Within DFT (r2SCAN), Pr₃Au₅In (Amm2) is found to have a V/N of 23.8 A^3/atom.
Within DFT (r2SCAN), Ru₂Sn₃ (I4̄2m) is found to have a V/N of 23.3 A^3/atom. Measurements on Ru2Sn3 (P-4c2) find a volume of 18.88 Å³/atom (diffraction).
CaTe (F4̄3m) was studied in r2SCAN+rVV10, where its V/N equals 43.7 A^3/atom. As measured, CaTe (Fm-3m) has a volume of 31.93 Å³/atom (diffraction).
Within hybrid DFT (HSE06), zincospiroffite (Zn₂Te₃O₈) is found to have a V/N of 15.2 A^3/atom. In experiments on it, the volume is 14.82 Å³/atom (diffraction).
Within DFT (r2SCAN), Cd3BeS4 (I-42m) is found to have a V/N of 22.1 A^3/atom.
Within r2SCAN+rVV10, ThSi2-type YSi₂ is found to have a V/N of 19.1 A^3/atom. In experiments on YSi2 (P6/mmm), the volume is 17.71 Å³/atom (diffraction).
Tm₂GeS (R3̄m) was studied in DFT (r2SCAN), where its V/N equals 22.3 A^3/atom.
Li2B2Se5 (C2/c) was studied in r2SCAN+rVV10, where its V/N equals 18.3 A^3/atom. As measured, it has a volume of 18.25 Å³/atom (diffraction).